DFT results

MgCd4S2Te3 in No. 160 | r2SCAN meta-GGA | formation energy per atom: -0.74 eV atom⁻¹
RhNiAg4 in Pmmm | HSE06 hybrid DFT | density of states N(E) averaged over approximately EF ± 0.2 eV: 0.309 states/eV per atom | spin polarization near EF: -29.63 % | maximum spin magnetic moment on a single atom: 1.018 μB
Mg6HfZr2In3 in No. 12 | HSE06 hybrid DFT | calculated bandgap: 0.00 eV
GaCl in No. 12, +2.4% [100]/[010] shear strain | r2SCAN+D3(BJ) | energy relative to the unstrained structure: 0.725 meV per atom | shear stress: 0.357 GPa
AuCu in No. 141 | r2SCAN+D3(BJ)-ATM | atomic volume: 14.5 Å^3/atom [experiment: AuCu (P4/mmm): volume = 14.39 Å³/atom (diffraction)]
VGe2I6 in C2/m | rVV10 | lowest zone-center optical phonon frequency (negative if imaginary): 30.78 cm⁻¹
Sc3Co6ZnIn2 in No. 12 | DFT-LDA (remark: doubtful: it includes the strain energy of another functional's geometry) | formation energy per atom: -0.22 eV atom⁻¹
YCo3B2 in No. 191, 5 GPa | LAK | density of states N(E) averaged over approximately EF ± 0.2 eV: 0.493 states/eV per atom
FeSi-type CrSi | r2SCAN meta-GGA | VRH Poisson's ratio: 0.250 | aggregate compressional wave velocity VP: 8.492 km/s | polycrystalline transverse sound velocity: 4.903 km/s | Debye temperature ΘD from the average sound velocity: 711.2 K
MoRu3Ge2 in No. 123 | SG4 | elastic modulus C33: 401.0 GPa | elastic modulus C44: 104.7 GPa | VRH Poisson's ratio: 0.313 | aggregate compressional wave velocity VP: 6.202 km/s | polycrystalline transverse sound velocity: 3.238 km/s | Debye temperature ΘD from the average sound velocity: 450.5 K
CsYHgBr6 in P312 | PET-OMAD-S+D3(BJ) (machine-learned potential) (remark: doubtful: it relaxed to a cell whose proportions differ from the given one's by over 8%) | formation energy per atom: -1.62 eV atom⁻¹
SrAg2Au in R3m | vdW-DF-cx | formation energy per atom: -0.32 eV atom⁻¹